{"formula": "tetragonal CoMo4Ta5", "sg": "P4/mmm", "case": "(110) surface plane, t_film = 9.0 Å", "xc": "DFT (r2SCAN)", "DOS within ~0.2 eV of EF [states/eV per atom]": 0.800}
{"formula": "Pb3Sn3SeTe5", "sg": "P2/m", "case": "Al substituting for Pb (next to 6 Te), 1 in 6", "xc": "DFT (r2SCAN)", "cell parameter a [angstrom]": 7.741, "lattice constant b [angstrom]": 4.498, "c [angstrom]": 10.94, "average nearest-neighbor distance at the 6-coordinate dopant site [angstrom]": 2.977, "volume change per atom [%]": -3.018}
{"formula": "wurtz-stannite CdCu2SiS4", "case": "Bi atom occupying a S lattice site (Bi_S) (site 1 of 3), on 1 of 16 sublattice sites", "xc": "DFT (r2SCAN)", "calculated maximum bandgap in the neighbourhood of the Fermi energy [eV]": 0.458, "calculated gap between the highest occupied and lowest unoccupied levels [eV]": 0.215, "measured": "undoped CdCu2SiS4 (wurtz-stannite, Pmn21): band gap 2.45 eV (300 K, indirect)"}
{"formula": "hexagonal BaKSb", "sg": "P63/mmc", "case": "(11-20) surface plane, t_film = 6.0 Å", "xc": "hybrid DFT (HSE06)", "E_vac − E_CBM [eV]": 2.14}
{"formula": "LuAgTe2", "sg": "P-3m1", "xc": "DFT (PBEsol)", "E_f [eV/atom]": -0.82}
{"formula": "orthorhombic CuTaGe", "sg": "Pnma", "xc": "DFT (PBEsol)", "remark": "without LO-TO splitting", "ω_max(Γ) [1/cm]": 280}
{"formula": "monoclinic GaAl2Zn3Hf", "sg": "C2/m", "xc": "hybrid DFT (HSE06)", "DOS within ~0.4 eV of EF [states/eV per atom]": 0.240, "polycrystalline shear modulus in the Voigt-Reuss-Hill approximation [GPa]": 54.50, "Hill-averaged Young's modulus [GPa]": 134.1, "highest phonon frequency at q = 0 for the cell used in the calculation [1/cm]": 357.7, "mixing energy relative to HfZn3Ga3 and HfZn3Al3 in the R-3m structure [meV atom⁻¹]": -4.084, "Hill-averaged Poisson ratio": 0.230}
{"formula": "cubic Rh3Pu", "sg": "Pm-3m", "case": "(111) surface plane, t_film = 4.5 Å", "xc": "DFT (r2SCAN)", "DOS within ~0.2 eV of EF [states/eV per atom]": 2.559}
{"formula": "Ba2Pt4Ga3Sb", "sg": "C222", "case": "neutral Ga vacancy (4-fold site), 30-atom cell", "xc": "DFT (PBEsol)", "DOS within ~0.4 eV of EF [states/eV per atom]": 0.470}
{"formula": "trigonal Ag3Pd2Pt", "sg": "P-3m1", "xc": "vdW-DF3-opt1", "remark": "doubtful: it includes the strain energy of another functional's geometry", "E_f [eV/atom]": -0.02}
{"formula": "rhombohedral SnAu2Sb", "sg": "R-3m", "case": "(10-10) surface plane, t_film = 11.7 Å", "xc": "hybrid DFT (HSE06)", "remark": "doubtful: it includes the strain energy of another functional's geometry", "γ_surf [J/m²]": 0.53}
{"formula": "orthorhombic ZnCo2Hf2", "sg": "Immm", "case": "(100) surface plane, t_film = 8.0 Å", "xc": "HSE12", "DOS within ~0.2 eV of EF [states/eV per atom]": 0.454}
{"formula": "tetragonal strontium orthostannate", "sg": "P42/ncm", "case": "Na atom occupying a Sr lattice site (Na_Sr), on 1 of 8 sublattice sites", "xc": "hybrid DFT (HSE06)", "calculated maximum bandgap in the neighbourhood of the Fermi energy [eV]": 3.215, "calculated gap between the highest occupied and lowest unoccupied levels [eV]": 0.791, "total magnetization of the cell [μ_B]": 1, "largest local spin magnetic moment μ_spin [μ_B]": 0.464, "measured": "undoped Sr2SnO4 (Cmce): optical gap 4.6 eV (roughly, at an unstated temperature, by optical absorption)"}
{"formula": "orthorhombic VRb2Cl3F", "sg": "Immm", "xc": "DFT (PBEsol)", "remark": "not the ground state", "B0 [GPa]": 30}
{"formula": "triclinic LaSrO", "sg": "P-1", "case": "neutral La vacancy defect (Vac_La) (site 2 of 2), supercell size: 36 atoms", "xc": "DFT (r2SCAN)", "DOS within ~0.4 eV of EF [states/eV per atom]": 0.800}
{"formula": "hexagonal Co4LaB", "sg": "P6/mmm", "case": "Ni atom occupying a Co lattice site (Ni_Co) (6-fold site), 12.5% Ni-doped", "xc": "DFT (PBEsol)", "cell parameter a [angstrom]": 5.052, "c [angstrom]": 6.746, "average nearest-neighbor distance at the 6-coordinate dopant site [angstrom]": 2.438, "volume change per atom [%]": -0.064}
{"formula": "rhombohedral ordered In0.5Ga0.5S0.5Te0.5", "sg": "R3m", "case": "two-dimensional (2D) nanosheet, 1-layer", "xc": "HSE06+D3", "remark": "doubtful", "ionisation energy [eV]": 6.44}
{"formula": "LaPdIn4Ga2", "sg": "P4/mmm", "xc": "SG4", "DOS within ~0.4 eV of EF [states/eV per atom]": 0.306}
{"formula": "AgAl5", "sg": "P-3m1", "case": "(10-10) surface, 5.0 Å film", "xc": "mBEEF", "DOS within ~0.2 eV of EF [states/eV per atom]": 0.426}
{"formula": "TaIrSi", "sg": "Pnma", "case": "(110) surface, 9.7 Å film", "xc": "DFT (r2SCAN)", "DOS within ~0.2 eV of EF [states/eV per atom]": 0.529}
{"formula": "orthorhombic Hg2MgS3", "sg": "Cmc21", "case": "(100) surface plane, t_film = 6.1 Å", "xc": "hybrid DFT (HSE06)", "γ_surf [J/m²]": 0.21}
{"formula": "orthorhombic CaBaSi", "sg": "Pnma", "case": "(100) surface plane, t_film = 16.9 Å", "xc": "DFT (PBEsol)", "E_vac − E_CBM [eV]": 3.63}
{"formula": "tetragonal AlCu2Y3", "sg": "P4/mmm", "xc": "DFT (PBEsol)", "calculated Eg [eV]": 0.00}
{"formula": "Ni2PdCo2", "case": "(10-11) slab, around 9 Å in thickness, indices relative to the ordered structure's axes, outermost Pd exchanged for Pt", "xc": "DFT (PBEsol)", "avg. NN distance rNN [angstrom]": 2.411, "thickness between the outermost atoms [angstrom]": 7.796, "substituent–host nearest-neighbor distance in the film [angstrom]": 2.520}